Calculated properties

We ran DFT (PBEsol) on TiSiC2 (P-4m2, #115) (-1% biaxial strain in the (110) plane) and found that its lattice parameter a is 3.183 Å, its length of lattice vector c is 4.560 Å, its density ρ is 3.596 g cm⁻³, its mean nearest-neighbor separation is 1.932 Å, its d_min(Si–first shell) is 1.905 Å and its longest center-to-vertex distance in the Si coordination polyhedron is 1.905 Å.

In the lab, ScAl3 (Pm-3m) shows a = 4.106 Å (L12) and a density of 3.032 g/cm³ (X-ray density). When L12 ScAl3 is calculated with DFT (PBEsol), the lattice parameter a is 4.072 Å, the density ρ is 3.097 g cm⁻³, the mean nearest-neighbor separation is 2.879 Å, the d_min(Sc–first shell) is 2.879 Å and the longest center-to-vertex distance in the Sc coordination polyhedron is 2.879 Å.

In experiments on CsK2Sb (Fm-3m), a = 8.61 Å (DO3 type, cubic). We ran r2SCAN meta-GGA on cubic CsK2Sb and found that its lattice parameter a is 8.647 Å, its density ρ is 3.420 g cm⁻³ and its mean nearest-neighbor separation is 3.744 Å.

When unstrained LaAuGe (P63mc) is measured, a = 4.462, c = 8.161 Å (diffraction). We ran r2SCAN meta-GGA on LaAuGe (P63mc, #186) (-0.8% uniaxial strain along [0001]) and found that its lattice parameter a is 4.499 Å, its length of lattice vector c is 8.149 Å, its density ρ is 9.496 g cm⁻³, its mean nearest-neighbor separation is 2.804 Å, its d_min(Ge–first shell) is 2.614 Å and its longest center-to-vertex distance in the Ge coordination polyhedron is 2.614 Å.

We ran DFT (PBEsol) on ordered Mg0.5Cd0.5Te (P-4m2, #115) and found that its lattice parameter a is 4.583 Å, its length of lattice vector c is 6.437 Å, its density ρ is 4.815 g cm⁻³ and its mean nearest-neighbor separation is 2.793 Å.

In the lab, unstrained Ti2CS (Ti2CS type, P63/mmc) shows a = 3.209, c = 11.21 Å (298 K). In the lab, unstrained Ti2CS (P63/mmc) shows a density of 4.62 g/cm³ (theoretical density from lattice parameters). We ran DFT (PBEsol) on H-phase Ti2CS (+1% biaxial strain in the (0001) plane) and found that its lattice parameter a is 3.197 Å, its length of lattice vector c is 11.08 Å, its density ρ is 4.735 g cm⁻³, its mean nearest-neighbor separation is 2.234 Å, its d_min(S–first shell) is 2.487 Å and its longest center-to-vertex distance in the S coordination polyhedron is 2.487 Å.

As measured, InAs (cubic, F-43m) at ambient pressure has a = 6.058 Å and a density of 5.667 g/cm³ (300 K). When zinc-blende InAs (at 4.5 GPa) is calculated with DFT (PBEsol), the lattice parameter a is 5.951 Å, the density ρ is 5.979 g cm⁻³, the mean nearest-neighbor separation is 2.577 Å, the d_min(As–first shell) is 2.577 Å, the longest center-to-vertex distance in the As coordination polyhedron is 2.577 Å and the relative change in volume ΔV/V0 is -6.589 %.

In the lab, C (P63/mmc) shows a = 2.456, c = 6.706 Å (graphite) and a density of 2.26 g/cm³ (hex). We ran rev-vdW-DF2 on hexagonal graphite (C) and found that its lattice parameter a is 2.468 Å, its length of lattice vector c is 6.595 Å, its density ρ is 2.293 g cm⁻³, its mean nearest-neighbor separation is 1.425 Å and its smallest separation between any carbon atom and another atom is 1.425 Å.

In experiments on CdS (cubic, F-43m) at ambient pressure, the density is 4.82 g/cm³. In experiments on CdS (zincblende, F-43m) at ambient pressure, a = 5.82 Å (300 K). When zinc-blende CdS (at 2 GPa) is calculated with DFT (PBEsol), the lattice parameter a is 5.775 Å, the density ρ is 4.983 g cm⁻³, the mean nearest-neighbor separation is 2.501 Å, the d_min(Cd–first shell) is 2.501 Å, the longest center-to-vertex distance in the Cd coordination polyhedron is 2.501 Å and the relative change in volume ΔV/V0 is -2.953 %.

When YScIn2N4 (R3m, #160) is calculated with DFT (PBEsol), the lattice parameter a is 3.314 Å, the length of lattice vector c is 31.92 Å, the density ρ is 6.886 g cm⁻³ and the mean nearest-neighbor separation is 2.310 Å.

Measurements on Au (Fm-3m) find a = 4.078 Å (fcc, 298 K) and a density of 19.3 g/cm³ (fc cubic, 293 K). When fcc Au is calculated with DFT (PBEsol), the lattice parameter a is 4.082 Å, the density ρ is 19.24 g cm⁻³, the mean nearest-neighbor separation is 2.886 Å, the d_min(Au–first shell) is 2.886 Å and the longest center-to-vertex distance in the Au coordination polyhedron is 2.886 Å.

In experiments on ZnS (sphalerite, F-43m) at ambient pressure, a = 5.406 Å (synthetic) and the density is 4.09 g/cm³. We ran DFT (PBEsol) on zinc-blende ZnS (F-43m, #216) (at 3 GPa) and found that its lattice parameter a is 5.297 Å, its density ρ is 4.355 g cm⁻³, its mean nearest-neighbor separation is 2.294 Å, its d_min(S–first shell) is 2.294 Å, its longest center-to-vertex distance in the S coordination polyhedron is 2.294 Å and its relative change in volume ΔV/V0 is -3.432 %.